DFT results

Ag3Zr2Ge (space group Pmm2, orthorhombic) by MACE-MPA-0 (machine-learned potential) => volume per atom 18.9 Å³/atom
B4P2AsSb (space group P-4m2) by DFT-r2SCAN => lattice constant a 3.368 angstrom, c-axis lattice parameter 9.605 angstrom, mass per unit volume 4.600 g/cc, ⟨dNN⟩ 2.035 angstrom
Al2GaInN4 (space group R-3m, rhombohedral) by PET-OMAD-S+D3(BJ) (machine-learned potential) => orientation-averaged phonon thermal conductivity at 300 K 12.32 W m⁻¹ K⁻¹, lattice contribution to the thermal conductivity normal to the c axis at 300 K 13.93 W m⁻¹ K⁻¹, κph ∥ c at 300 K 9.115 W m⁻¹ K⁻¹, isotopically pure lattice thermal conductivity κ_pure at 300 K, averaged over x, y and z 12.37 W m⁻¹ K⁻¹
As4SiS8 (space group F-43m, cubic), at 1 GPa by DD-PBE0 => calculated energy band gap 1.46 eV
Nb2Ta2CN (space group P3m1, trigonal), -1% biaxial strain in the (11-20) plane by PET-OMat-S (machine-learned potential) (remark: without LO-TO splitting) => ω_max(Γ) 633 cm⁻¹
PdSrF6 (space group Fm-3m, cubic) by mBEEF (remark: doubtful) => orientationally averaged effective hole mass (harmonic average) 5.707 m0
Ga2B2As2PSb (space group P2, monoclinic) by DFT (LDA) => volume per atom 18.0 Å³/atom
TlCaSeI (space group R3m, rhombohedral) by HSE06+BSE => n(589 nm) with excitonic effects 2.703
In2AuAg3La2Mg2 (space group C2, monoclinic) by DFT-PBEsol => minimum optical phonon frequency ω_min at the Γ point (imaginary modes negative) 32.48 cm⁻¹
CdSnSe2 (space group P4/mmm) by WC => ΔHf -0.51 eV atom⁻¹
AuCs5O2Se (space group P4/mmm, tetragonal) by WC (remark: doubtful: it includes the strain energy of another functional's geometry) => ΔHf -1.07 eV atom⁻¹
Ba2Er2O5 (space group C2/m), +2.25% biaxial strain in the (010) plane, other dimensions held by r2SCANh => maximum local spin moment 2.969 μ_B
Ta2SrS4O2 (space group C2, monoclinic) by r2SCAN+D3(BJ) => direction-averaged optical dielectric constant 6.239, n_avg (long-wavelength limit, mean over directions) 2.498
RuMo (space group Pmma, orthorhombic), on the lattice of MoPt by DFT-PBEsol => ⟨dNN⟩ 2.716 angstrom, ⟨dNN⟩ (Ru site, 12-fold coordination) 2.764 angstrom
ordered Mg0.4Zn0.6Te (space group I-4m2, tetragonal) by DFT-r2SCAN (remark: without LO-TO splitting) => ω_max(Γ) 304 cm⁻¹
Ti5Te (space group C2/m, monoclinic) by DFT-r2SCAN => volume per atom 17.7 Å³/atom
HgZnSSe (space group R3m), -1% biaxial strain in the (0001) plane by DFT-r2SCAN => volume per atom 24.0 Å³/atom
GaVZr (space group I4/mmm, tetragonal), on the lattice of ZrVSn by DFT-HSE06 => calculated energy band gap 0.00 eV
Au3Cr (space group Pm-3m, cubic) by PET-OMat-S (machine-learned potential) (remark: not the ground state) => ΔHf 0.04 eV atom⁻¹
NiCoAl4 (space group P2/m, monoclinic) by DFT (LDA) => calculated energy band gap 0.00 eV
Li2KAs (space group Pmmn, orthorhombic) by DFT-HSE06 => ΔHf -0.68 eV atom⁻¹
NiFe2Hf3 (space group P4/mmm, tetragonal) by DFT-PBEsol => volume per atom 15.1 Å³/atom
La3Y3Mg2InAl3 (space group Imm2) by PET-OMat-S (machine-learned potential) => vt (polycrystal) 2.467 km/s, θD from elastic constants 271.6 K
Lu2O3 (space group C2/m, monoclinic) by DFT-r2SCAN (remark: without LO-TO splitting) => ω_max(Γ) 640 cm⁻¹ [expt.: Lu2O3 (Ia-3): highest zone-centre phonon 612 cm⁻¹ (Raman)]